At the AM05 level, LaAgN (space group P4/nmm, No. 129) shows a density of states within about 0.2 eV of the Fermi level of 0.217 states/eV per atom.
According to Stillinger-Weber (force field), ordered Cd<sub>0.5</sub>Zn<sub>0.5</sub>S<sub>0.5</sub>Se<sub>0.5</sub> (space group Pmm2, No. 25) (+2.4% biaxial strain in (001), no Poisson relaxation) has an energy relative to the unstrained cell of 13.01 meV/atom and a mean in-plane stress, positive in tension of 3.519 GPa.
At the PET-OMAD-S (machine-learned potential) level, NiAl (nickel monoaluminide) (space group Pmmn, No. 59) shows a shear modulus (Hill average) of 64.83 GPa, a Young's modulus (Hill average) of 169.1 GPa, a Poisson's ratio (Hill average) of 0.304, a longitudinal speed of sound in a polycrystal of 6.286 km/s, a transverse speed of sound in a polycrystal of 3.336 km/s and an elastic Debye temperature of 482.0 K. In the lab, NiAl (B2, Pm-3m) shows a shear modulus of 71.5 GPa (298 K). In the lab, NiAl (Pm-3m) shows a Young's modulus of 188 GPa and a Poisson's ratio of 0.318 (ultrasonic pulse-echo).
At the BEEF-vdW level, hcp indium metal shows a volume of 29.0 Å³ per atom. In experiments on In (I4/mmm), the volume is 26.14 Å³/atom (diffraction).
At the PBEsol+DMFT level, Cu<sub>2</sub>CrAlO<sub>4</sub> (space group C2/m, No. 12) shows a calculated band gap of 1.78 eV. Measurements on Cu2CrAlO4 (alloy, R-3m) find a smallest direct gap of 3.17 eV (film, transmittance).
According to HSE06, ordered FrNaTe<sub>0.75</sub>Se<sub>0.25</sub> (space group I4mm, No. 107) (+3% strain along the [110] axis, no transverse cell relaxation) (remark: without LO-TO splitting) has a highest zone-center phonon frequency of 176 cm⁻¹.
At the optB86b-vdW level, HfSnSSe<sub>3</sub> (space group Cm, No. 8) (remark: doubtful) shows a mean electron effective mass of 0.40 electron masses.
At the PET-MAD-S 1.6 (machine-learned potential) level, TlZnRhI<sub>6</sub> (space group P312, No. 149) shows a bulk modulus of 15 GPa.
At the r2SCAN+D3(BJ) level, RbSc<sub>2</sub>Cl<sub>7</sub> (space group Cmmm, No. 65) shows a volume of 26.0 Å³ per atom.
At the TPSSh level, RbLiMgS<sub>2</sub> (space group I-4m2, No. 119) shows a calculated band gap of 4.20 eV.
According to PBEsol, alpha-quartz SiO2 (space group P3221) (+2% biaxial strain in the (0001) plane) has a volume of 13.3 Å³ per atom. In the lab, unstrained SiO2 (P3221) shows a volume of 12.54 Å³/atom (diffraction).
At the SCAN level, HfRhPdZn (space group I-4m2, No. 119) shows a formation energy of -0.84 eV per atom.
According to r2SCAN+rVV10, rock-salt YN (space group Fm-3m) (+2.4% shear strain between [001] and [110]) has an energy relative to the unstrained cell of 3.445 meV/atom and a shear stress of 3.157 GPa.
At the r2SCAN level, SrZnGa<sub>2</sub>O<sub>5</sub> (space group C2, No. 5) (remark: without LO-TO splitting) shows a highest zone-center phonon frequency of 780 cm⁻¹.
According to r2SCAN, BaSiF<sub>6</sub> (barium silicofluoride) (space group Fm-3m, No. 225) (under biaxial strain of +3% in the (001) plane) has a density of 2.798 g/cm³, a mean distance to the nearest neighbour of 1.809 Å, a shortest distance from Si to its first shell of neighbours of 1.695 Å, a longest distance from Si to its first shell of neighbours of 1.705 Å and a strain normal to the (001) plane of -0.539 %. Experiment gives unstrained BaSiF6 (R-3m) a density of 4.29 g/cm³ (294 K).
At the r2SCAN level, LiInSe<sub>2</sub> (LISe) (space group I-42d, No. 122) (in the unit cell of LiGaSe<sub>2</sub>) shows a static dielectric constant of 8.1. Experimentally, unstrained LiInSe2 (orthorhombic, Pna21) has a static permittivity of 8.5.
At the r2SCAN+D3(BJ)-ATM level, CuAlO<sub>2</sub> (copper(I) aluminate) (space group I-42d, No. 122) shows a formation energy of -2.09 eV per atom.
At the PBEsol level, Ca<sub>4</sub>Ag<sub>3</sub>AuP<sub>4</sub> (space group Imm2, No. 44) shows a lowest optical phonon at the zone centre (negative if imaginary) of 40.15 cm⁻¹.
At the r2SCAN+rVV10 level, ordered Hf<sub>0.2</sub>Zr<sub>0.8</sub>Se<sub>2</sub> (space group P-3m1, No. 164) shows a lattice constant a of 3.781 Å, a lattice constant c of 30.94 Å, a density of 5.779 g/cm³ and a mean distance to the nearest neighbour of 2.687 Å.
At the PBEsol+D3(BJ) level, Mg2CdZnSe3S (space group Cm) (remark: doubtful: it includes the strain energy of another functional's geometry) shows an energy of mixing from Mg2CdZnSe4 and Mg2CdZnS4 in the Cm structure of -7.934 meV/atom.
According to LDA, ordered CsCdBr<sub>0.5</sub>Cl<sub>2.5</sub> (space group Cm, No. 8) has a mean electron effective mass of 0.38 electron masses.
According to PBEsol, kesterite Cu2ZnSnSe4 (space group I-4) (+4.5% shear strain between [110] and [001]) has a lowest optical phonon at the zone centre (negative if imaginary) of 58.51 cm⁻¹.
According to PBEsol, Rb2In2SiGe3O12 (space group P1) has a bulk modulus of 96 GPa.
According to PBEsol, In<sub>4</sub>NPSbAs (space group I-4, No. 82) has a lowest optical phonon at the zone centre (negative if imaginary) of 51.18 cm⁻¹.